Simulation summary

We ran HSE06 on InRbCs2F6 (Fm-3m) and found that its theoretical minimum direct band gap is 7.91 eV.
We ran the learned potential PET-OMATPES, at its own relaxed structure and not DFT's on V2ScB4C (R-3m) and found that its equilibrium volume predicted by a machine-learned interatomic potential is 8.86 Å3/atom, its formation energy ΔEf with structures relaxed and evaluated by a machine-learned interatomic potential is -0.769 eV atom⁻¹ and its energy relative to competing phases from a machine-learning potential at its own optimized geometries is 28 meV per atom.
We ran r2SCAN with independent particles and HSE06's gap on KCuHfS3 (Cmcm) (gap: HSE06, wavelength: 589, thickness: 500) and found that its ion-clamped dielectric constant within the independent-particle approximation (IPA) is 6.45.
We ran r2SCAN+rVV10, averaged at 300 K on Ge2HI (P3m1) and found that its average effective mass of holes is 0.77 mₑ.
We ran r2SCAN+rVV10 on HfMgTl2S4 (C2/c) and found that its theoretical density is 6.74 g cm⁻³, its signed distance to the hull of all other phases (positive above) is 13 meV per atom and its E_coh per atom is 4.48 eV atom⁻¹.
We ran r2SCAN on AgYSi (P-6m2) and found that its magnetization M is 0.00 μ_B/atom.
We ran an optimally tuned hybrid with spin-orbit coupling on mercuric bromoiodide (Pmmn) and found that its theoretical VBM–CBM gap is 2.68 eV. Experiment gives HgIBr (alloy, Cmc21) a band gap of 2.7 eV (approximate absorption edge from UV-vis diffuse reflectance).
We ran r2SCAN on lithium tetraiodozincate (Pmn21) and found that its electronic dielectric constant is 3.52.
When CsPbBiS3 (P3m1) is calculated with HSE06, the theoretical VBM–CBM gap is 1.61 eV.
We ran r2SCAN on NiMn3Ti2C (P4/mmm) and found that its root-mean-square band velocity at EF is 2.78 10⁵ m/s and its difference in squared plasma frequency (majority spin minus minority spin) is -3.5 eV².
When CaZr2I4Cl2 (P-3m1) (temperature: 300) is calculated with r2SCAN+rVV10, the largest principal value of the lattice thermal conductivity tensor at 300 K from r²SCAN with van der Waals interactions is 8.8 W/(m K), the smallest eigenvalue of the κL tensor at 300 K (r2SCAN-BTE) is 0.41 W/(m K), the lattice thermal conductivity anisotropy κ_max/κ_min at 300 K (dispersion-corrected r2SCAN) is 21.6, the r2SCAN-BTE orientationally averaged lattice thermal conductivity at 300 K in the isotopically pure limit is 6.04 W/(m K), the r2SCAN+vdW average phonon linewidth-to-frequency ratio at 300 K is 1.4 % and the off-diagonal share of the lattice thermal conductivity at 300 K from r2SCAN Boltzmann transport is 1 %.
We ran r2SCAN, of the electrons alone, at long wavelengths on potassium hexafluorophosphate (R-3) and found that its Δn is 0.011 and its RI is 1.384.